Computed values

According to PBEsol, tetragonal Pb3CGe2 [I-4m2, no. 119] (remark: without LO-TO splitting) has a highest zone-center phonon frequency of 394 cm⁻¹.
According to HSE06, orthorhombic In2Al2NSb3 [Pmm2, no. 25] has a formation energy of 0.0 eV per atom.
At the PBEsol level, orthorhombic VTi3C4 [Cmmm, no. 65] shows a formation energy of -0.8 eV per atom.
According to rigid-ion Morse (force field), SrZnO2 [R-3m] (remark: doubtful: it relaxed to a cell whose proportions differ from the given one's by over 8%) has a volume of 20 Å³ per atom. Experimentally, SrZnO2 (Pnma) has a volume of 13.90 Å³/atom (diffraction).